Simulation summary

orthorhombic AlBN2 (Amm2, no. 38)
functional: DFT-LDA
volume per atom: 10 Å3/atom

tetragonal MgAg2SiS4 (I-4, no. 82), +4.5% isotropic strain within the (001) plane
functional: BLYP
volume per atom: 24 Å3/atom

monoclinic Y3GaN4 (C2/m, no. 12), under an applied pressure of 6 GPa
functional: DFT (PBE)
volume per atom: 13 Å3/atom

orthorhombic CsPbSnI5 (Fmmm, no. 69)
functional: DFT-LDA
volume per atom: 37 Å3/atom

orthorhombic Ge2N2O (Cmc2_1, no. 36)
functional: r2SCAN meta-GGA
volume per atom: 14 Å3/atom
lab value: volume = 13.68 Å³/atom (diffraction)

rhombohedral Hf4C3N (R-3m, no. 166), -0.5% isotropic strain within the (0001) plane
functional: PET-OMAD-S (machine-learned potential)
volume per atom: 12 Å3/atom

rhombohedral In2PSb (R3m, no. 160)
functional: MACE-MPA-0 (machine-learned potential)
volume per atom: 31 Å3/atom

tetragonal Ti2PtCu (P4mm, no. 99)
functional: DFT (PBE)
volume per atom: 15 Å3/atom